First-principles data

1. hexagonal HfN2Zr (space group P-6m2): BLYP (remark: doubtful) mean Fermi velocity 4.697 10⁵ m/s
2. monoclinic I6Si2V (space group C2/m): LDA hole mass (harmonic mean over directions) 1.309 m_e, largest spin moment on one atom 3.085 μB
3. hexagonal diamond silicon, +1.5% biaxial strain in the (0001) plane: PET-OMat-S (machine-learned potential) energy relative to the unstrained cell 6.113 meV/atom, mean in-plane stress, positive in tension 3.003 GPa
4. MgCd2SSe2 (space group P3m1): PET-OMat-S (machine-learned potential) shear modulus (Hill average) 32.52 GPa, Young's modulus (Hill average) 83.32 GPa, elastic constant C11 108.5 GPa, elastic constant C12 41.70 GPa, elastic constant C13 40.87 GPa, elastic constant C33 107.1 GPa
5. trigonal AgH6Rb2Rh (space group P-3m1), -3% biaxial strain in the (0001) plane: r2SCAN+D3(BJ)-ATM volume 15.0 Å³ per atom
6. rhombohedral CsNa2P (space group R3m): MS-B86bl hole mass (harmonic mean over directions) 0.794 m_e
7. tetragonal N4Sc2ZnZr (space group I-4): PET-MAD-S 1.6 (machine-learned potential) (remark: without LO-TO splitting) highest zone-center phonon frequency 660 cm⁻¹
8. Mg2TiGeO6 (space group R3): HSE06 calculated band gap 5.00 eV
9. Pd4Ni (space group Immm): MACE-MPA-0 (machine-learned potential) lowest optical phonon at the zone centre (negative if imaginary) 73.18 cm⁻¹
10. tetragonal hafnium orthosilicate (HfSiO4) (space group I41/amd), +3% biaxial strain in the (001) plane: HSE06 calculated smallest direct gap 7.126 eV
11. trigonal CuSe2Y (space group P3m1): LDA (remark: without LO-TO splitting) highest zone-center phonon frequency 231 cm⁻¹
12. CdSe (space group Fm-3m), +2.4% biaxial strain in the (110) plane: HSE06 lowest optical phonon at the zone centre (negative if imaginary) 29.37 cm⁻¹
13. tetragonal AgGa2LiS4 (space group I-4): r2SCAN+D3(BJ)-ATM volume 20.5 Å³ per atom
14. trigonal CaMg2O8P2 (space group P-3): PBEsol (remark: without LO-TO splitting) highest zone-center phonon frequency 1173 cm⁻¹
15. orthorhombic BaIn2Te4 (space group Cccm): HSE06 lattice constant a 7.214 Å, lattice constant b 12.22 Å, lattice constant c 12.33 Å, density 5.362 g/cm³, mean distance to the nearest neighbour 2.914 Å [expt.: a = 7.142, b = 12.034, c = 12.107 Å (single crystal, 298 K, single-crystal X-ray diffraction, on the paper's own axes)]
16. HfTiNbAu (space group P4mm): HSE06 density of states within about 0.2 eV of the Fermi level 0.763 states/eV per atom, mean Fermi velocity 4.747 10⁵ m/s
17. Mo2RuNi (space group Pmmm): revTPSS density of states within about 0.2 eV of the Fermi level 0.927 states/eV per atom, mean Fermi velocity 3.583 10⁵ m/s, energy relative to the P4/mmm structure 50.11 meV/atom
18. monoclinic Cd2Mg2STe3 (space group Cm): r2SCAN0 calculated band gap 2.95 eV
19. BaSrPtZn (space group R3m): SevenNet-l3i5 (machine-learned potential) bulk modulus 13 GPa
20. monoclinic BiK2S3SeY (space group Pm): HSE06 calculated band gap 2.71 eV
21. Li2Mg2SbAs (space group P4mm): DD-r2SCANH calculated band gap 1.62 eV
22. orthorhombic AlV5 (space group Cmmm): PBEsol (remark: without LO-TO splitting) highest zone-center phonon frequency 390 cm⁻¹
23. trigonal Bi2O6Sr (space group P-31m), at 3 GPa: HSE06 calculated band gap 2.85 eV [expt.: Bi2O6Sr (P-31m) at ambient pressure: optical gap 2.0 eV (diffuse reflectance)]
24. monoclinic S5SeSr4 (space group Cm): r²SCAN (remark: without LO-TO splitting) highest zone-center phonon frequency 415 cm⁻¹
25. tetragonal CaCuLa2 (space group P4mm): PBEsol (remark: without LO-TO splitting) highest zone-center phonon frequency 157 cm⁻¹
26. cubic AuNa3O (space group Pm-3m): PBEsol+D3(BJ) volume 17.7 Å³ per atom
27. rhombohedral GST124 (GeSb2Te4) (space group R3m), +3% uniaxial strain along [11-20], other dimensions held: r2SCAN+rVV10 lowest optical phonon at the zone centre (negative if imaginary) 31.50 cm⁻¹
28. rhombohedral Al2MgO6Ti (space group R3): rigid-ion Morse (force field) (remark: without LO-TO splitting) highest zone-center phonon frequency 851 cm⁻¹
29. trigonal MgScZr (space group P3m1): optPBE-vdW (remark: doubtful) mean Fermi velocity 2.030 10⁵ m/s
30. cubic platinum(IV) sulfide (PtS2) (space group Fd-3m): PBEsol (remark: without LO-TO splitting) highest zone-center phonon frequency 349 cm⁻¹ [expt.: PtS2 (P-3m1): highest zone-centre phonon 343 cm⁻¹ (film, Raman)]
31. Cd4Hg2S3TeSe2 (space group Cm), -3.6% biaxial strain in the (001) plane, other dimensions held: r²SCAN mean distance to the nearest neighbour 2.524 Å, shortest distance from Te to its first shell of neighbours 2.721 Å, longest distance from Te to its first shell of neighbours 2.758 Å
32. cubic CGeY3 (space group Pm-3m): HISS calculated band gap 0.00 eV